Task: estimate the SevenNet-l3i5 (machine-learned potential) result for SrCa$_3$Au$_2$O$_4$Cl$_2$ (space group Pm, #6).
Answer: Voigt–Reuss–Hill shear modulus 18.23 GPa, aggregate Young's modulus Y (VRH) 49.49 GPa, frequency of the highest optical mode at Γ in the computed cell 528.8 cm-1, E$_{mix}$ (ref. Ca$_2$AuO$_2$Cl and Sr$_2$AuO$_2$Cl, both R$\bar{3}$m) 7.570 meV atom⁻¹, polycrystalline Poisson's ratio ν (Hill average) 0.357 and longitudinal acoustic velocity (polycrystalline average) 4.035 km/s

Task: estimate the GGA-PBEsol result for a neutral native nitrogen interstitial (N$_{i}$) in Sc$_4$CN (space group P2/m, #10) (24-atom cell, from the pure elements).
Answer: formation enthalpy -2.92 eV

Q: What does HISS give for a Co$_2$NiAl$_3$(11$\bar{2}$0) slab (space group P3m1, #156) (8.1 Å film) (remark: doubtful)?
A: The work function φ is 4.24 eV.

Task: estimate the HSE result for a Cs$_2$InCrI$_6$(110) slab (space group Fm$\bar{3}$m, #225) (12.5 Å film) (remark: not the ground state).
Answer: ionization potential (IP) 5.90 eV

Task: estimate the HSE result for Sn$_5$SiN$_8$ (space group R$\bar{3}$m, #166).
Answer: density ρ 7.144 g cm⁻³, average distance from each atom to its closest neighbor 2.023 angstrom, lattice parameter a 6.233 angstrom, lattice constant c 15.21 angstrom, average distance between Si and its 4 nearest neighbours 1.985 angstrom and average distance between Sn and its 4 nearest neighbours 2.116 angstrom

Q: What does r²SCAN give for a neutral tellurium-site vacancy (VTe) (site 2 of 2) in NbW$_2$S$_4$Te$_2$ (space group P1, #1) (36-atom cell)?
A: The mean density of states in a window of roughly ±0.4 eV centred on E$_F$ is 0.361 states/eV per atom.

Q: What does GGA-PBEsol give for manganese replacing iron (MnFe) (site 2 of 3) in Fe$_7$Ni (space group I4/mmm, #139) (1 in 28)?
A: The lattice parameter a is 3.946 angstrom, the lattice constant c is 11.25 angstrom, the mean dopant–neighbour distance over the 8 closest atoms is 2.405 angstrom and the volume change per atom is -0.395 %.

Task: estimate the GGA-PBEsol result for CaNi$_4$Si$_2$ (space group I4/mcm, #140).
Answer: bulk modulus B 155 GPa

Task: estimate the HSE result for Li substituting for Pd (site 2 of 5) in HfPd12In3 (space group P4/mmm) (1 in 24) (remark: doubtful: it includes the strain energy of another functional's geometry).
Answer: substitution energy -0.52 eV

Q: What does r²SCAN give for MgCdSSe (space group Pm, #6)?
A: The formation energy is -1.17 eV atom⁻¹.

Task: estimate the HSE result for the (100) surface of FeCo5Ni2 (space group I4/mmm) (5.2 Å film) (remark: doubtful: it includes the strain energy of another functional's geometry).
Answer: surface energy 1.82 J m⁻²

Task: estimate the PET-OMat-S (machine-learned potential) result for a BaCu$_2$HfSe$_4$(001) slab (space group I222, #23) (12.7 Å film).
Answer: surface energy 0.15 J m⁻²

Task: estimate the r²SCAN result for LiBC (space group P6$_3$/mmc, #194).
Answer: lattice parameter a 2.740 angstrom, lattice constant c 6.990 angstrom, density ρ 2.175 g cm⁻³, average distance from each atom to its closest neighbor 1.840 angstrom and smallest interatomic separation 1.582 angstrom
Experiment gives LiBC (P63/mmc) a = 2.75, c = 7.05 Å (hexagonal layered, powder, laboratory X-ray diffraction).

Q: What does r²SCAN give for the (10-10) surface of PtAgBi2 (space group P-3m1) (11.5 Å film)?
A: The mean density of states in a window of roughly ±0.2 eV centred on E$_F$ is 0.406 states/eV per atom.

Task: estimate the GGA-PBEsol result for a K$_2$TlVSe$_4$(001) slab (space group I$\bar{4}$2m, #121) (11.4 Å film).
Answer: ionization potential (IP) 5.38 eV

Q: What does r2SCAN-L give for a La$_4$AgAl(101) slab (space group P4/mmm, #123) (10.9 Å film)?
A: The calculated band gap is 0.00 eV.